Task: estimate the PBEsol result for KCuH2 in C2/m, monoclinic (+1% axial strain in the [001] direction).
Answer: maximum first-shell bond length around hydrogen 1.699 Å and mean transverse strain ε_trans -0.097 %

Q: What does OFR2 give for ordered Ga0.8In0.2 in C2/m, monoclinic?
A: The DOS near EF (about ±0.2 eV) is 0.316 states/eV per atom.

Q: What does GAM give for Ga2PN in P4/mmm (remark: doubtful: the cell and its end members may not have kept one structure)?
A: The E_mix (ref. GaN and GaP, both Fm-3m) is 287.5 meV atom⁻¹.

Task: estimate the r2SCAN result for Sc3NiCu2 in P4/mmm, tetragonal.
Answer: DOS near EF (about ±0.2 eV) 0.671 states/eV per atom, free-carrier plasma energy averaged over all directions 5.208 eV, unscreened plasma energy in the basal plane 5.678 eV, c-axis Drude plasma frequency 4.111 eV, ρ0λ averaged over transport directions 9.405 10⁻¹⁶ Ω m² and basal-plane resistivity scaling figure of merit (ρ0λ) 8.334 10⁻¹⁶ Ω m²

Q: What does r2SCAN give for CoBi2O6 in P-31m (+0.8% uniaxial strain along [0001])?
A: The lowest Γ-point phonon frequency excluding acoustic modes (imaginary reported as negative) is 29.65 cm-1.

As measured, unstrained ZrSiO4 (I41/a) has a volume of 9.81 Å³/atom (diffraction).
Task: estimate the HSE06 result for reidite (ZrSiO4) in I41/a (+2.4% biaxial strain in the (001) plane).
Answer: V/N 10.0 Å³ per atom

Task: estimate the HSE06 result for TiWMoSi6 in Fmm2, orthorhombic.
Answer: V/N 13.5 Å³ per atom

Task: estimate the HISS result for CV2 in P-3m1, trigonal (-1.2% axial strain in the [11-20] direction).
Answer: lowest Γ-point phonon frequency excluding acoustic modes (imaginary reported as negative) 209.0 cm-1

Q: What does PET-OMAD-S (machine-learned potential) give for Sc3GaO in Pm-3m (on the lattice of Sc3AlO) (remark: without LO-TO splitting)?
A: The highest Γ-point phonon frequency is 520 cm-1.

Task: estimate the PBEsol result for ordered In0.5Ga0.5Sb0.75As0.25 in P3m1, trigonal.
Answer: θD from elastic constants 219.9 K

Task: estimate the AM05 result for nitratine (NaNO3) in R-3c.
Answer: calculated energy gap 3.11 eV

Task: estimate the PET-MAD-S 1.6 (machine-learned potential) result for CsRb2BiF6 in R3, rhombohedral ((0001) in-plane biaxial strain of -0.5%).
Answer: V/N 23.4 Å³ per atom